Calculated properties

Q: What does PET-OMat-S (machine-learned potential) give for orthorhombic GeScBiTe<sub>4</sub> [Cmme]?
A: The bulk modulus B is 44 GPa.

Task: estimate the DFT (PBE) result for NaNbO2 [P63/mmc].
Answer: bulk modulus B 144 GPa

Q: What does PET-OMat-S (machine-learned potential) give for YMn3V3Ge6 [P6mm, no. 183]?
A: The bulk modulus B is 136 GPa.

Task: estimate the PET-OMAD-S (machine-learned potential) result for rhombohedral PbCdS<sub>2</sub> [R-3m] (on the lattice of PbCdSe2).
Answer: bulk modulus B 41 GPa

Q: What does MACE-MPA-0 (machine-learned potential) give for CoAg2Al3 [P3m1]?
A: The bulk modulus B is 102 GPa.

Q: What does DFT (PBEsol) give for monoclinic ordered Al<sub>0.5</sub>Ga<sub>0.5</sub>PS<sub>4</sub> [C2]?
A: The bulk modulus B is 23 GPa.

Q: What does DFT (PBE) give for WZ aluminium arsenide?
A: The bulk modulus B is 67 GPa.
Experimentally, AlAs (zincblende, F-43m) has a bulk modulus of 77 GPa.

Task: estimate the MACE-MPA-0 (machine-learned potential) result for μ-Ta<sub>6</sub>Co<sub>7</sub>.
Answer: bulk modulus B 221 GPa

Q: What does r2SCAN meta-GGA give for trigonal In<sub>2</sub>AlAs<sub>3</sub> [P3m1]?
A: The bulk modulus B is 63 GPa.

Q: What does DFT-LDA give for trigonal ZrSeTe [P3m1]?
A: The bulk modulus B is 37 GPa.

Q: What does DFT-LDA give for cubic ScCu [Pm-3m] (on the lattice of ScAg)?
A: The bulk modulus B is 52 GPa.

Q: What does PET-MAD-S 1.6 (machine-learned potential) give for orthorhombic Au<sub>2</sub>SnS<sub>3</sub> [Imm2]?
A: The bulk modulus B is 54 GPa.

Task: estimate the SCAN result for body-centered cubic wolfram.
Answer: bulk modulus B 341 GPa
When it is measured, the bulk modulus is 311 GPa (bcc, single crystal, 300 K, adiabatic).

Task: estimate the GFN1-xTB (tight binding) result for rhombohedral In<sub>2</sub>Al<sub>3</sub>NP<sub>4</sub> [R3m].
Answer: bulk modulus B 68 GPa

Task: estimate the MACE-MPA-0 (machine-learned potential) result for BaZrAl8 [C2/m].
Answer: bulk modulus B 64 GPa

Q: What does PET-OMat-S (machine-learned potential) give for tetragonal SrCd<sub>2</sub>Ag [P4/mmm]?
A: The bulk modulus B is 30 GPa.

Q: What does DFT (PBEsol) give for tetragonal TaAs (tantalum monoarsenide) [I4<sub>1</sub>md]?
A: The bulk modulus B is 191 GPa.

Q: What does DFT (PBE) give for Pb2SiGe3 [Cm]?
A: The bulk modulus B is 44 GPa.

Q: What does PET-OMAD-S (machine-learned potential) give for KPbCl3 [Pm-3m]?
A: The bulk modulus B is 25 GPa.

Task: estimate the MACE-MPA-0 (machine-learned potential) result for GdHgTl [P63/mmc].
Answer: bulk modulus B 47 GPa

Task: estimate the PET-OMAD-S (machine-learned potential) result for wurtzite BP [P63mc].
Answer: bulk modulus B 162 GPa
Measurements on BP (F-43m) find a bulk modulus of 172 GPa.

Task: estimate the PET-OMat-S (machine-learned potential) result for tetragonal Mg<sub>6</sub>Zn<sub>2</sub>BN [P4/mmm].
Answer: bulk modulus B 58 GPa

Q: What does PET-OMat-S (machine-learned potential) give for NbNiCo2 [P4/mmm]?
A: The bulk modulus B is 204 GPa.

Task: estimate the SevenNet-l3i5+D3(BJ) (machine-learned potential) result for tetragonal LaLuAl<sub>2</sub>O<sub>6</sub> [P4/mmm].
Answer: bulk modulus B 206 GPa